Simulation summary

## galaxite (MnAl2O4)
B3LYP results
elastic tensor component C33: 270 GPa
elastic tensor component C44: 115 GPa
elastic tensor component C66: 115 GPa
lab value: C44 124.9 GPa (single crystal, Brillouin scattering)

## Pb7O4(BO3)Br3 in C2/c
revPBE+D3 results
formation enthalpy: -1.28 eV per atom